Computed values

| compound | symmetry | system | expt. | functional | result |
|---|---|---|---|---|---|
| Fe₃Al₃Ge₂ | P-1, triclinic | (001) face | - | DFT (r2SCAN) | surface energy 1.22 J/m2 |
| α-copper indium diselenide | - | - | volume = 24.29 Å³/atom (diffraction) | r2SCAN+rVV10 | V/N 24.2 Å3/atom |
| CdBeS₂ | Pna2₁, orthorhombic | - | - | r2SCAN+rVV10 | ρ_calc 4.08 g/cc; decomposition energy (negative if stable) 25 meV/atom; cohesion energy 3.83 eV per atom |
| NiAs-type PtSn | P63/mmc | (10-10) surface | - | RPBE | work function 4.19 eV |
| manganese disilicide (MnSi₂) | I4/mmm, tetragonal | - | - | DFT (r2SCAN) | formation energy from the elements -0.19 eV per atom |
| Pt₄Cu₃Si | I4/mmm, tetragonal | (112) face | - | DFT (r2SCAN) | work function 4.91 eV |
| GaAlSb₂ | I-42d, tetragonal | - | - | HSE06+D3 | calculated smallest direct gap 1.63 eV; ρ_calc 5.07 g/cc |
| ScRh₂Sn₂ | P4/nmm, tetragonal | no spin | - | DFT (r2SCAN) | ρ_calc 8.10 g/cc; cohesion energy 4.78 eV per atom; density of states at the Fermi energy 0.646 per eV per atom |
| LiCo₃O₆ | C2/m, monoclinic | (10-1) face | - | DFT (r2SCAN) | E_ad of O using r²SCAN 2.631 eV; OOH adsorption energy using the regularized-restored SCAN (r²SCAN) functional 3.93 eV; r²SCAN adsorption energy difference ΔE_O − ΔE_OOH -1.30 eV |
| L12 Mg3In | Pm-3m | (111) surface | - | DFT (r2SCAN) | work function 3.79 eV |
| Hf4C3P | R-3m | - | - | DFT (r2SCAN) | compression modulus 214 GPa |
| SrCaLaBiO₆ | Pc, monoclinic | - | - | DFT (r2SCAN) | total magnetic moment per atom 0.00 μB per atom |
| Sr₆SnO₈ | Fm-3m, cubic | - | - | derived from HSE06, and from the study of doping limits (r2SCAN, against HSE06's band edges) | width of the Fermi-level window between the doping limits 2.48 eV |
| MnGaAl₂ | I4/mmm, tetragonal | (101) face | - | DFT (r2SCAN) | surface energy 1.19 J/m2 |
| Sc₄CoPt₃ | Pmmm, orthorhombic | - | - | DFT (r2SCAN) | V/N 17.3 Å3/atom |
| ScCu2Al | Fm-3m | (110) surface | - | DFT (r2SCAN) | H₂O adsorption energy using the regularized-restored SCAN (r²SCAN) functional -1.02 eV; NH₃ adsorption energy using the regularized-restored SCAN (r²SCAN) functional -1.20 eV; E_ads(H₂O) − E_ads(NH₃) (r2SCAN) 0.18 eV |
| Mg32MoPt16Sn15 | P1 | - | - | DFT (r2SCAN) | largest atom-resolved magnetic moment 1.97 μ_B; spontaneous magnetization 0.00 T; absolute DOS spin polarization at E_F 0.00 % |
| Ag₂PbGeSe₄ | I222, orthorhombic | (010) face | - | r2SCAN+rVV10 | E_vac − E_VBM 5.37 eV |
| Pb₄Bi | R-3m, rhombohedral | - | - | DFT (r2SCAN) | elastic shear modulus 7 GPa; Young's modulus (Y) 19 GPa |
| CsAg₃Te₂ | C2/m, monoclinic | (40-1) face | - | r2SCAN+rVV10 | surface energy 0.45 J/m2 |
| CoIn3 | P42/mnm | - | - | DFT (r2SCAN) | ρ_calc 8.17 g/cc; cohesion energy 2.99 eV per atom; density of states at the Fermi energy 0.23 per eV per atom |
| Mg2In2Te5 | C2 | - | - | hybrid DFT (HSE06) | calculated smallest direct gap 2.03 eV; calculated electronic band gap E_g with SOC included 1.76 eV |
| hexagonal tungsten carbide | P-6m2, hexagonal | isolated N impurity | - | DFT (r2SCAN) | heat of solution of nitrogen on the carbon sublattice -1.64 eV; solution energy of N on the C site at saturation -0.59 eV; volume change per N atom substituting for C -0.8 Å^3 |
| MnCo₃B₄ | Pm, monoclinic | - | - | DFT (r2SCAN) | elongation of the equilibrium morphology 1.1; flatness of the Wulff polyhedron 1.11; proportion of the equilibrium particle surface occupied by the dominant facet type 35 %; ⟨γ⟩_Wulff 2.31 J/m2; ΔE_f (5 nm particle) -0.129 eV per atom; particle sphericity from the Wulff construction 0.92 |